compound; space group; system; functional; result; measured
BaTi2O5; Pnma; +0.8% uniaxial strain along [010]; B1WC; calculated band gap 4.26 eV; unstrained BaTi2O5 (C2): band gap 3.4 eV (single crystal, optical absorption edge)
LaNa3Te3; R-3; -; HSE06; "calculated minimum direct energy gap 3.165 eV; median of the energy distribution of optical transitions 5.352 eV"; -
trigonal Mg5PbS6; P3m1, no. 156; -; PBEsol; formation energy from the elements -1.21 eV/atom; -
tetragonal FeGe2Mn; P4/mmm, no. 123; lattice parameters set to MnFeSi2 values; PBEsol+SOC; total magnetic moment per atom 0.11 μ_B/atom; -